First-principles data

Hf2TiN3 [P-3m1] / DFT-r2SCAN / volume 10.9 Å³/atom
La2NiCoO6 [P21/c] / DFT-HSE06 / volume 11.4 Å³/atom
Sr2BiOsO6 [C2/m] / DFT-r2SCAN / volume 14.5 Å³/atom
V5As3 [P63/mcm] / DFT-r2SCAN / volume 14.3 Å³/atom
K2Mo2O7 [P-1] / r2SCAN+U / volume 16.0 Å³/atom; vs observed: volume = 15.79 Å³/atom (diffraction)
ErNiGeSi2 [Cmmm] / DFT-r2SCAN / volume 16.4 Å³/atom
Be2SnSiP4 [I-4] / DFT-HSE06 / volume 18.1 Å³/atom
Ta11Al4 [P2/m] / DFT-r2SCAN / volume 17.3 Å³/atom
Sr3N2 [R-3c] / DFT-r2SCAN / volume 22.5 Å³/atom
Ba2CuS3 [Cmc21] / DFT-r2SCAN / volume 26.5 Å³/atom
YFeAl [Imma] / DFT-r2SCAN / volume 18.7 Å³/atom
BaMg2(PO4)2 [R-3] / DFT-r2SCAN / volume 12.1 Å³/atom
HoMnSi [Pnma] / DFT-r2SCAN / volume 18.7 Å³/atom
MnSeO3 [Pnma] / r2SCAN+U / volume 12.4 Å³/atom; vs observed: volume = 12.33 Å³/atom (diffraction)
Cs3Fe2F9 [P63/mmc] / r2SCAN+U / volume 18.4 Å³/atom; vs observed: volume = 18.45 Å³/atom (diffraction)
Ca3Si4 [P63/m] / DFT-r2SCAN / volume 22.3 Å³/atom
Mn2FeTaO6 [R3] / r2SCAN+U / volume 11.2 Å³/atom
Sb2S [P-3m1] / vdW-DF-cx / volume 26.4 Å³/atom
HfMoP [P-62m] / r2SCAN+rVV10 / volume 15.5 Å³/atom
Sr2BiIrO6 [C2/m] / DFT-r2SCAN / volume 14.3 Å³/atom
BaIn2Sb4 [Pnma] / r2SCAN+rVV10 / volume 32.6 Å³/atom
YIrAl [Pnma] / DFT-PBEsol / volume 18.7 Å³/atom
TaMnPt6 [P4/mmm] / DFT-r2SCAN / volume 15.3 Å³/atom
Fe2O2(TeO3) [P21/c] / r2SCAN+U / volume 12.6 Å³/atom